Calculations on a Zr_Ga center in tetragonal Ga2Te5 [I4/m, no. 87] (1/8 substitution) with r²SCAN yield a lattice constant a of 8.168 Å, a lattice constant c of 6.941 Å, a mean distance from the doped site to its 4 nearest neighbours of 2.789 Å and a change in volume per atom of 0.963 %.

Calculations on a N_O center (site 1 of 3) in orthorhombic SiO2 [Pnnm, no. 58] (dopant: N, 6.25%) with HSE06 yield a lattice constant a of 5.063 Å, a lattice constant b of 8.934 Å, a lattice constant c of 8.664 Å, a mean distance from the doped site to its 2 nearest neighbours of 1.708 Å and a change in volume per atom of 0.968 %.

With r²SCAN, we obtain for Na substituting for Lu in M'-LuTaO4 [P2/c] (1 in 4) a lattice constant a of 5.066 Å, a lattice constant b of 5.432 Å, a lattice constant c of 5.325 Å, a mean distance from the doped site to its 8 nearest neighbours of 2.482 Å and a change in volume per atom of 1.417 %.

Calculations on Mg substituting for Ti (site 2 of 2) in Ti4TaV3C4 [R3m] (1 in 8) with r²SCAN yield a lattice constant a of 5.995 Å, a lattice constant c of 14.49 Å, a mean distance from the doped site to its 3 nearest neighbours of 2.208 Å and a change in volume per atom of 1.140 %.

Calculations on Ga substituting for Al in ZnCrAlS4 [Imma] (1 in 4) with r²SCAN yield a lattice constant a of 7.082 Å, a lattice constant b of 7.088 Å, a lattice constant c of 10.03 Å, a mean distance from the doped site to its 6 nearest neighbours of 2.443 Å and a change in volume per atom of 0.477 %.

With r²SCAN, we obtain for Zr2TiN2 [C2/m] a lattice constant a of 10.17 Å, a lattice constant b of 4.684 Å, a lattice constant c of 6.219 Å, a density of 6.348 g/cm³, a mean distance to the nearest neighbour of 2.119 Å and a β of the conventional cell of 114.2 °.

With r²SCAN, we obtain for rhombohedral Ca2Mg2Cu [R-3m, no. 166] a lattice constant a of 5.262 Å, a lattice constant c of 16.13 Å, a density of 2.476 g/cm³, a mean distance to the nearest neighbour of 2.840 Å and a shortest distance between two atoms of 2.629 Å.

Calculations on Cu substituting for Pd (5-fold site) in Y2Pd3ZnSi4 [P-4m2] (1 in 12) with r²SCAN yield a lattice constant a of 4.064 Å, a lattice constant c of 10.25 Å, a mean distance from the doped site to its 5 nearest neighbours of 2.352 Å and a change in volume per atom of -0.683 %.

Calculations on Ti substituting for Nb in Nb2MoZn [P4/mmm] (1 in 16) with r²SCAN yield a lattice constant a of 3.276 Å, a lattice constant c of 6.089 Å, a mean distance from the doped site to its 14 nearest neighbours of 2.942 Å and a change in volume per atom of -0.346 %.

Calculations on hexagonal V3AlC2 [P63/mmc, no. 194] with r²SCAN yield a lattice constant a of 2.903 Å and a lattice constant c of 17.87 Å.

With PBEsol, we obtain for a Ti_Y center (14-fold site) in orthorhombic Y3CTe [Cmcm, no. 63] (1/18 substitution) a lattice constant a of 3.798 Å, a lattice constant b of 12.34 Å, a lattice constant c of 9.461 Å, a mean distance from the doped site to its 2 nearest neighbours of 2.196 Å and a change in volume per atom of -1.770 %.

With PBEsol, we obtain for a Fe_Co center (8-fold site) in tetragonal Co4Ga3Ge [P4/mmm, no. 123] (1/16 substitution) a lattice constant a of 2.845 Å, a lattice constant c of 11.44 Å, a mean distance from the doped site to its 8 nearest neighbours of 2.455 Å and a change in volume per atom of -0.053 %.

With r²SCAN, we obtain for hexagonal LaPd2Al3 [P6/mmm, no. 191] a lattice constant a of 5.501 Å and a lattice constant c of 4.249 Å. When it is measured, a = 5.508, c = 4.227 Å (diffraction).

With r²SCAN, we obtain for rock-salt ScS [Fm-3m, no. 225] a lattice constant a of 5.210 Å. Experiment gives it a = 5.165 Å (NaCl type).

Calculations on trigonal Ga6Se5S [P3m1, no. 156] with r2SCAN+D3(BJ) yield a lattice constant a of 3.727 Å and a lattice constant c of 23.97 Å.

With r²SCAN, we obtain for VFe14Ir [Cmmm] (remark: doubtful) a lattice constant a of 5.773 Å, a lattice constant b of 8.221 Å and a lattice constant c of 8.133 Å.